Computed values

V6PdSb (space group Pm-3) was studied in DFT (PBEsol), where its E_f equals -0.14 eV atom⁻¹.

Within PET-OMat-S (machine-learned potential), InAu2Sb (space group R-3m, No. 166) (uniaxially strained by +0.8% along [1-100]) (remark: doubtful: it relaxed to a cell whose proportions differ from the given one's by over 8%) is found to have an atomic volume of 23.8 Å3/atom.

Within PBE0, Ba4Se3Te (space group I4/mmm, No. 139) (uniaxially strained by -0.5% along [110]) is found to have a calculated lowest direct bandgap of 3.299 eV.

Within hybrid DFT (HSE06), SbBP2 (space group P3m1, No. 156) is found to have a lowest Γ-point phonon frequency excluding acoustic modes (imaginary reported as negative) of -30.10 cm^-1.

GaPOS3 (space group P1, No. 1) (uniaxially strained by +1.2% along [001]) was studied in DFT (r2SCAN), where its lowest Γ-point phonon frequency excluding acoustic modes (imaginary reported as negative) equals 93.27 cm^-1, its mean high-frequency relative permittivity equals 4.390 and its orientationally averaged refractive index in the long-wavelength limit equals 2.095.

Within SevenNet-l3i5 (machine-learned potential), ScTiPt2 (space group Pmma, No. 51) is found to have a bulk modulus B of 148 GPa.

tetragonal scheelite bismuth orthovanadate (uniaxially strained by +1% along [001]) was studied in RS-DDH, where its calculated bandgap energy equals 3.40 eV.

Within hybrid DFT (HSE06), Na2HgBr3Cl (space group Cm) (remark: without LO-TO splitting) is found to have a highest optical phonon frequency at Γ of 278 cm^-1.

WO3 (tungstic oxide) (space group P4/nmm, No. 129) was studied in hybrid DFT (HSE06), where its length of lattice vector a equals 5.280 Å, its c lattice constant equals 3.981 Å, its D_calc equals 6.938 g/cm^3, its nearest-neighbor distance averaged over all atoms equals 1.807 Å and its distance from oxygen to the furthest atom in its first coordination sphere equals 1.888 Å. Experimentally, it has a = 5.303, c = 3.935 Å (diffraction). Experimentally, WO3 (P21/c) has a density of 7.16 g/cm³ (specific gravity).

Within DFT (PBEsol), Cd4SnS5 (space group I4/mmm, No. 139) is found to have an average DOS within approximately ±0.2 eV of the Fermi level of 0.128 states/eV per atom.

Zr2TaRu6In3 (space group Cmmm) was studied in MACE-MPA-0 (machine-learned potential), where its atomic volume equals 16.9 Å3/atom.

Within DFT (LDA), omega-titanium (uniaxially strained by +2.4% along [1-100]) (remark: without LO-TO splitting) is found to have a highest optical phonon frequency at Γ of 223 cm^-1.